Calculated properties

| Compound | Space group | Case | Functional | Remark | Result | expt. |
|---|---|---|---|---|---|---|
| TaPO5 | P4/nmm | neutral vacancy on the Ta sublattice, 28-atom cell | PBEsol | - | total spin moment ms of the cell 5 μ_B | - |
| Sc2IrAg | Fm-3m | - | PBEsol | - | average DOS within approximately ±0.2 eV of the Fermi level 0.596 states/eV per atom; ⟨vF⟩ 4.789 10⁵ m/s | - |
| CsReF6 | R-3 | (11-20) surface, 8.0 Å film | r2SCAN | - | E_surf 0.0 J/m² | - |
| Pd2TeSe6 | P-31m | - | r2SCAN | - | ΔHf -0.2 eV atom⁻¹ | - |
| (110)-oriented ScSbSe surface | P4/nmm | 13.4 Å film | HISS | - | theoretical bandgap 0.0 eV | - |
| K2TlSbCl6 | R3 | - | r2SCAN | - | lattice parameter a 7.716 angstrom; c 19.60 angstrom | - |
| (11-20)-oriented Y2PTe surface | R-3m | 6.1 Å film | GAM | doubtful | average DOS within approximately ±0.2 eV of the Fermi level 0.471 states/eV per atom | - |
| SrFeCr2O8 | P-3m1 | neutral O vacancy (1-fold site), 36-atom cell, from the pure elements | r2SCAN | doubtful: the run may have ended in a false, metastable or unconverged electronic or spin state | defect formation energy 3.4 eV | - |
| Sr2TiPd3As4 | P-4m2 | neutral Ti-on-Pd antisite (5-fold site), 40-atom cell, from the pure elements | HSE06 | doubtful: it includes the strain energy of another functional's geometry | defect formation energy 1.0 eV | - |
| LiInPb2O6 | R3 | neutral In-on-Pb antisite (site 2 of 2), 30-atom cell | MGGAC | - | theoretical maximum bandgap in the neighbourhood of the Fermi energy 1.259 eV; theoretical gap between the highest occupied and lowest unoccupied levels 0.000 eV | - |
| Heusler NbCo2Al | Fm-3m | - | HSE06 | - | average DOS within approximately ±0.2 eV of the Fermi level 0.177 states/eV per atom; spin polarization around the Fermi energy 59.46 %; maximum spin magnetic moment on a single atom 1.383 μ_B | ordered moment 0.67 μB (for Co) |
| MgSnF6 | R-3 | (11-20) surface, 10.6 Å film | HSE12 | doubtful: it includes the strain energy of another functional's geometry | E_surf 0.7 J/m² | - |